GeMoO2 (R-3m, No. 166) by DFT-PBEsol (remark: without LO-TO splitting) → highest zone-center phonon frequency 599 cm⁻¹
ordered In0.75Ga0.25P (Pm, No. 6) by DFT-HSE06 → theoretical band gap 1.5 eV [experiment: In0.75Ga0.25P (P63mc): band gap 1.6 eV (nanostructure, 10 K, photoluminescence assigned to band-to-band emission)]
SeS2 (C2) by PBEsol on HSE06 bands + SOC → electron mobility at 300 K (mean over directions) 25.51 cm²/(V s), electron mobility at 300 K (along the stress) 25.60 cm²/(V s), electron mobility at 300 K (across the stress, on average) 25.47 cm²/(V s), hole mobility at 300 K (mean over directions) 49.36 cm²/(V s), hole mobility at 300 K (along the stress) 36.26 cm²/(V s), hole mobility at 300 K (across the stress, on average) 55.91 cm²/(V s)
MoN6W2 (C222, No. 21) by HSE03+SOC → theoretical smallest direct gap 1.342 eV
SrAuSn (P4/nmm), on the lattice of SrRhSn by DFT-r2SCAN → resistivity from phonons at 300 K (in the basal plane) 69.51 μΩ cm, resistivity from phonons at 300 K (along c) 177.6 μΩ cm, electron-phonon coupling constant λ 0.799, electrons' mean free path at 300 K 2.823 nm
AuPd2SbSn2 (R-3m, No. 166) by DFT-PBEsol → theoretical band gap 0.0 eV
I2Mg2S3Sb2Se (Cm, No. 8) by DFT-PBEsol → longitudinal speed of sound in a polycrystal 3.852 km/s, transverse speed of sound in a polycrystal 2.246 km/s, elastic Debye temperature 254.1 K
AlClH (I4/mmm, No. 139) by DFT-r2SCAN → lowest optical phonon at the zone centre (negative if imaginary) -38.17 cm⁻¹, mean electronic relative permittivity 3.623, long-wavelength refractive index (mean over directions) 1.903, birefringence (extraordinary less ordinary index) -0.314